First-principles data

BaYbAsBr in R3m | r2SCAN+rVV10 | volume per atom 31.4 Å3/atom
InLaOSe₂ in P4/nmm, No. 129 | HSE06 | theoretical lowest direct bandgap 1.75 eV | theoretical Eg^SOC 1.58 eV | theoretical minimum vertical band gap in the presence of SOC 1.60 eV
NiLaTeO₆ in C2, No. 5 | r2SCAN+U | electron occupation of the 5s subshell per tellurium atom 0.7 | barycentre of the filled part of the Te 5s band referenced to the valence band edge Ev -9.48 eV | electron occupation of the 5p subshell per tellurium atom 1.2 | barycentre of the filled part of the Te 5p band referenced to the valence band edge Ev -5.64 eV | electron occupation of the 2p subshell per oxygen atom 4.9 | barycentre of the filled part of the O 2p band referenced to the valence band edge Ev -2.85 eV
KTaH2Cl8 in P-1 | r2SCAN+rVV10 shifted to the HSE06 gap | refractive index at 589 nm at 33° to the c axis 1.84 | refractive index for 589 nm light polarised at an angle of 31° to the a-axis 1.85 | refractive index for 589 nm light polarised at an angle of 59° to the b-axis 1.90
SnRh₄Y₅ in P4/mmm, No. 123, 119Sn Mössbauer spectrum | r2SCAN | Sn IS vs. CaSnO₃ or SnO₂ 2.07 mm/s | quadrupole splitting (QS) at the Sn site 1.62 mm/s | principal EFG component Vzz at the Sn site -19.6 ×10²¹ V/m² | Sn quadrupolar asymmetry parameter ηQ 0.00
MoKP₂O₇ in P2₁/c, No. 14 | HSE06 | largest magnitude of the magnetisation integrated over one Mo-centred atomic sphere 1.73 Bohr magnetons
Nb₃P₆TeO₂₄ in R3, No. 146 | r2SCAN shifted to the HSE06 gap | n∞ 2.09 | high-frequency dielectric constant 4.36 | n(589 nm) 1.65 | long-wavelength birefringence 0.211 | optical birefringence at 589 nm 0.321 | direct absorption onset at α = 1 μm⁻¹ 1.12 eV
NiGa2O4 in Imma | HSE06 | theoretical lowest direct bandgap 3.12 eV; vs expt.: NiGa2O4 (alloy, Fd-3m): band gap = 3.8 eV (film, spectroscopic ellipsometry)
NaPuMoO₈S in I4̄, No. 82 | r2SCAN shifted to the HSE06 gap | n∞ 1.90 | high-frequency dielectric constant 3.61 | n(589 nm) 1.94 | long-wavelength birefringence 0.046 | optical birefringence at 589 nm 0.060 | Abbe value 25
K2PbF4 in Pbam | r2SCAN+SOC | VB spin splitting 0.00 meV | valence-band linear Rashba/Dresselhaus spin-splitting coefficient 0.00 eV Å | spin-splitting energy ΔE (CB) 0.00 meV | conduction-band spin-splitting coefficient α 0.00 eV Å
AgCaPO₄ in Cmcm, No. 63 | r2SCAN | c-axis electron effective mass 0.36 m_e | effective mass of electrons along the crystallographic b axis 0.47 m_e | electron effective mass along a 0.54 m_e
Pd2TiTe6 in C2/m | r2SCAN+rVV10 | ε1 at 633 nm 2.3 | optical dielectric constant (imaginary part, 633 nm) 21